DFT results

compound  symmetry  system  functional  remark  result  measured
Ta2O4(TeO3)  C2  -  r²SCAN+D4  -  ε(0) 27  -
triclinic Ge1 Na1 S5 Ta1  No. 2  -  r²SCAN+rVV10  -  formation energy -0.9 eV/atom  -
tetragonal Al5 Cu1 Hf2  No. 123  -  r2SCAN  -  line resistivity at 8 nm linewidth and 300 K (square cross-section, r2SCAN) 27.8 micro-ohm cm  -
orthorhombic SnTe (stannous telluride)  No. 62  -  vdW-DF3-opt2  -  average volume per atom 32 Å³/atom  SnTe (Fm-3m): volume = 31.45 Å³/atom (diffraction)
hexagonal Cl1 Nb1 S1  No. 186  -  r²SCAN+rVV10  -  formation energy -1.5 eV/atom  -
trigonal Bi2 In1 Na1 O6  No. 143  -  r2SCAN  -  B_0 104 GPa  -
orthorhombic Cd1 Ge1 Li2 O4  No. 31  -  r²SCAN+rVV10  -  density ρ 4.77 g/cm3; cohesion energy 4.47 eV/atom  -
cubic Pd1 Pt7  No. 225  -  r2SCAN  -  average volume per atom 15 Å³/atom  -
tetragonal Li3 Na1 O4 Ti1  No. 87  -  HSE06  -  computed bandgap energy 6.1 eV  -
tetragonal B16 Ca1 Ho3 Ni4  No. 129  -  r2SCAN  -  density ρ 6.56 g/cm3; formation energy with respect to competing phases -6 meV per atom; DOS at the Fermi level 0.18 per eV per atom  -
rhombohedral Rh3 Si1 Y2  No. 166  -  PBEsol  -  logarithmically averaged phonon energy ħω_log 15.5 meV; λ_L (clean limit) 53 nm; clean-limit coherence length 786 nm; λ⟨ω²⟩ 163 meV²  -
cubic H6 K3 Re1  No. 225  -  r2SCAN  -  density ρ 3.30 g/cm3; formation energy with respect to competing phases 160 meV per atom; cohesion energy 2.55 eV/atom  -
trigonal Pd1 Se2 Te3  No. 164  wavelength: 633, thickness: 10  r²SCAN, from the optical spectrum  -  ω_p,intra 2.26 eV  -
orthorhombic Cs1 Cu1 La2 Se4  No. 63  -  r2SCAN  -  average volume per atom 31 Å³/atom  volume = 29.83 Å³/atom (diffraction)
cubic Ba1 P2 Pa1  No. 227  -  r2SCAN  -  average volume per atom 28 Å³/atom  -
rhombohedral Sn2 Te3 Tl2  No. 166  -  optB86b-vdW  -  magnetic moment per atom 0.0 μ_B/atom  -
orthorhombic Ag1 As5 Bi1 P8 Sb1  No. 62  temperature: 300  Boltzmann equation in r²SCAN  relaxed again to an a axis 6% longer than its try's  r2SCAN BTE mode-averaged phonon linewidth normalized by frequency at 300 K 4.4 %  -
Pb(OH)I  Pnma  -  r²SCAN+rVV10  -  average volume per atom 21 Å³/atom  volume = 21.56 Å³/atom (diffraction)
Li5CuN2  Pmmm  -  r2SCAN  -  computed bandgap energy 0.2 eV  -
inverse perovskite Ba₃GeO  No. 62  temperature: 300  Boltzmann equation in PET-MAD, on a structure that the potential relaxed and DFT didn't  -  MLIP-BTE fraction of phonon thermal conductivity arising from intermode tunneling at 300 K 23 %; Γ_4ph/Γ_total of heat-carrying modes (300 K, BTE, ML potential) 11 %; phonon mean free path at 50% cumulative lattice thermal conductivity at 300 K (BTE, machine-learning potential) 7.6 nm  -
InAlW2O8  P-3m1  -  r2SCAN  -  average volume per atom 16 Å³/atom  -
tetragonal H2 Mg2 Ru1  No. 139  -  r2SCAN  -  density ρ 4.52 g/cm3; formation energy with respect to competing phases 28 meV per atom; cohesion energy 3.16 eV/atom  -
rhombohedral As1 La2 Te1  No. 166  -  r2SCAN  -  magnetic moment per atom 0.0 μ_B/atom  -
OsSb2  Pnnm  temperature: 300  Boltzmann equation in PET-MAD, on a structure that the potential relaxed and DFT didn't  -  MLIP-BTE fraction of phonon thermal conductivity arising from intermode tunneling at 300 K 0.0 %; Γ_4ph/Γ_total of heat-carrying modes (300 K, BTE, ML potential) 7 %; phonon mean free path at 50% cumulative lattice thermal conductivity at 300 K (BTE, machine-learning potential) 70.3 nm  -
triclinic B7 Ir4 Y4  No. 1  -  r2SCAN  -  formation energy -0.7 eV/atom  -
trigonal As2 Mg2 Sr1  No. 164  -  a calculation of masses (PBEsol's bands fitted to HSE06's, without spin-orbit coupling)  -  HSE06 conduction-band complexity factor 7.0; conduction-band DOS effective mass from HSE06 1.33 m0; HSE06 electron effective mass along the lightest direction 0.26 m0; HSE06 conduction-band effective mass in the heavy-mass direction 1.79 m0; smallest HSE06 direct gap between the first and second conduction bands near the band edge 1.39 eV; assured electron Fermi-surface complexity factor N_v*K* at the HSE06 level 7.0  -
Li3VS4  Pmn21  -  GW (G₀W₀@r²SCAN)  -  computed bandgap energy 3.2 eV  -
tetragonal Ag1 Al2 As1 Se2  No. 119  temperature: 300, carriers: holes, doping: 19  strained cells' stresses (r²SCAN+rVV10)  -  longitudinal elastic constant supplied to AMSET 96 GPa  -
tetragonal Ge1 La1 Os2 Si1  No. 107  -  r²SCAN+rVV10  -  magnetic moment per atom 0.0 μ_B/atom  -
tetragonal I2 Pd2 Te1  No. 141  -  an independent-particle absorption spectrum (r²SCAN+rVV10, shifted to HSE06's gap)  -  independent-particle electronic dielectric constant 7.58; difference in optical absorption threshold between polarizations 0.16 eV; computed energy of the absorption threshold above the fundamental gap 0.24 eV  -
CaMgSn2O6  R3  carriers: electrons  PBEsol, with HSE06's band energies  -  relative contribution of acoustic phonons to the resistivity for conduction electrons, to the nearest 5 per cent 5 %; DOS effective mass m*_d of electrons with HSE06 band energies 0.34 m0  -
tetragonal Mg5 Pd1  No. 123  -  r²SCAN, from the optical spectrum  -  ω_p,intra 6.62 eV  -